crystal & symmetry & case & experiment & functional & remark & result \\
\hline
BaAl4 & No. 139 & - & - & DFT-PBEsol & - & volume per atom 23 A^3/atom \\
GeSn2N4 & P21/m & +5.4% shear strain between [100] and [010] & - & AM05 & - & electron effective mass m* 0.14 m₀ \\
quartz (SiO2) & No. 154 & - & C44 58.18 GPa (α-quartz, single crystal, 293 K, ultrasonic), Poisson's ratio 0.08 (α-quartz, isotropic average), longitudinal speed of sound 5970 m/s (quartz, mean over crystal orientations), transverse speed of sound 4.05 km/s (from the elastic constants, on a single crystal), Debye temperature 570 K (α-quartz, 298 K, from elastic constants) & Vashishta (force field) & - & C44 32.05 GPa; ν (Hill average) 0.212; longitudinal wave velocity of the polycrystalline aggregate 5.322 km/s; speed of sound (shear waves, polycrystal) 3.217 km/s; ΘD (elastic) 455.2 K \\
MnNbO4 & P2/c & - & - & DFT-r2SCAN & not the ground state; doubtful & largest atomic spin magnetic moment 3.239 μ_B \\
Ag3CuCo2Sn2 & No. 38 & +3% uniaxial strain along [100], other dimensions held & - & DFT-PBEsol & - & magnetization M 0.3 μB/atom \\
rutile (TiO2) & - & -1.5% biaxial strain in the (001) plane & - & DFT-r2SCAN & - & energy difference ΔE with respect to the unstrained lattice 6.173 meV/atom; average of the two in-plane principal stresses (tension taken as positive) -6.083 GPa \\
ordered MoS1.5Se0.5 & No. 156 & +3% biaxial strain in the (0001) plane, other dimensions held & - & PET-OMAD-S+D3(BJ) (machine-learned potential) & - & energy difference ΔE with respect to the unstrained lattice 25.94 meV/atom; average of the two in-plane principal stresses (tension taken as positive) 7.774 GPa \\
WC2SiO8 & No. 143 & - & - & rev-vdW-DF2 & - & volume per atom 18 A^3/atom \\